Computed values

Na4CuPdF8 (P-1, no. 2), +0.8% biaxial strain in the (100) plane
functional: r²SCAN
largest Na–ligand distance in the first coordination shell: 2.694 Å

ScGaO3 (R32, no. 155), R32 order with 75% unlike pairs
functional: MACE-MPA-0 (machine-learned potential)
energy difference ΔE with respect to the R3c ordered configuration: 10.06 meV per atom

monoclinic NiP2, +1.6% biaxial strain in the (100) plane
functional: MACE-MPA-0+D3(BJ) (machine-learned potential)
strain energy E_s: 9.404 meV per atom
mean in-plane normal stress in the tension-positive convention: 6.442 GPa

ilmenite-type ZnSiO3 (R-3)
functional: GGA-PBE
remark: doubtful: it includes the strain energy of another functional's geometry
ΔE_f: -2.10 eV/atom
lab value: ZnSiO3 (phase not stated): formation enthalpy = -1260 kJ/mol, or -2.612 eV/atom (298 K)

CrWN2 (Pmm2, no. 25), +2% uniaxial strain along [010]
functional: r²SCAN
DOS within ~0.2 eV of E_F: 0.658 states/eV per atom
Fermi-surface average of v_F: 3.235 10⁵ m/s
strain energy E_s: 6.727 meV per atom
uniaxial stress σ (positive in tension): 11.79 GPa

GeHfO4 (P312, no. 149)
functional: LAK
remark: doubtful
hole conductivity effective mass (directional harmonic mean): 2.856 m₀

In3AlGa2P6 (P31m)
functional: GGA-PBEsol
ρ_calc: 4.241 g/cm³
mean NN distance: 2.407 Å
a-axis length: 6.912 Å
unit-cell parameter c: 6.592 Å
mean distance d_avg of the 4 nearest atoms from the P site: 2.455 Å

fluorite CdF2 (Fm-3m)
functional: GGA-PBEsol
volume per atom: 13.1 A^3/atom
lab value: volume = 13.03 Å³/atom (diffraction)

Mg2STe (P4/mmm, no. 123), at 2 GPa
functional: GGA-PBEsol
electron effective mass: 0.26 m₀

Cu6PtGa (P4/mmm, no. 123)
functional: PBE+rVV10L
remark: doubtful: it includes the strain energy of another functional's geometry
ΔE_f: -0.12 eV/atom

MoSSe, sheet
functional: Stillinger-Weber (force field)
remark: without LO-TO splitting
maximum zone-center phonon frequency (no LO-TO splitting): 480 1/cm

RbBr2I (P4/mmm, no. 123)
functional: GGA-PBEsol
remark: without LO-TO splitting
maximum zone-center phonon frequency (no LO-TO splitting): 224 1/cm

Lu2MoN2O2 (P-6m2, no. 187), at 2.5 GPa
functional: SevenNet-0 (machine-learned potential)
volume per atom: 14.0 A^3/atom

In4NPAs2 (R3m, no. 160), -3% uniaxial strain along [0001]
functional: GGA-PBE
DOS within ~0.2 eV of E_F: 0.088 states/eV per atom
strain energy E_s: 7.019 meV per atom
uniaxial stress σ (positive in tension): -2.907 GPa

Hf6C5 (C2/m), +2.4% biaxial strain in the (001) plane
functional: PET-MAD-S 1.6 (machine-learned potential)
volume per atom: 14.1 A^3/atom

SiC (P63/mmc, no. 194)
functional: GGA-PBE
DOS within ~0.2 eV of E_F: 0.117 states/eV per atom
total-energy difference E − E_Cm: 72.55 meV per atom